First-principles data

Ge1 N4 Si2 (010) [P21/m], 7.4 Å slab by rSCAN -> electron affinity 4.86 eV
Ge1 N8 Si2 Sn3 [Pm], point defect V_Sn⁰ (site 2 of 3), 28-atom simulation cell by DFT (PBEsol) -> mean outward shift of the defect site's first shell of neighbours 0.077 Å, largest shift of a host atom 0.292 Å
N4 Nb3 Ta1 [P-6m2], point defect Hf_Ta, 1 out of 4 by DFT (PBE) -> lattice constant a 2.965 Å, lattice constant c 11.54 Å, mean distance from the doped site to its 6 nearest neighbours 2.268 Å, change in volume per atom 0.550 %
Ag3 Nb1 S3 Te1 [R3m] by HSE06@PBE -> theoretical band gap 2.49 eV
Al1 Ga1 N4 Sc2 [Cm] by WC (remark: doubtful: it includes the strain energy of another functional's geometry) -> formation energy -1.34 eV/atom
tungsten monophosphide (WP) [P-6m2], (11-20) surface, 6.4 Å slab by PW91 -> density of states within about 0.2 eV of the Fermi level 0.593 states/eV per atom
Ag3 Au1 (11-20) [R-3m], 7.2 Å slab by DFT-LDA (remark: doubtful: it includes the strain energy of another functional's geometry) -> surface energy 1.63 J/m2
hcp copper by SevenNet-l3i5 (machine-learned potential) -> volume 11.8 Å³/atom; vs observed: Cu (Fm-3m): volume = 11.60 Å³/atom (diffraction)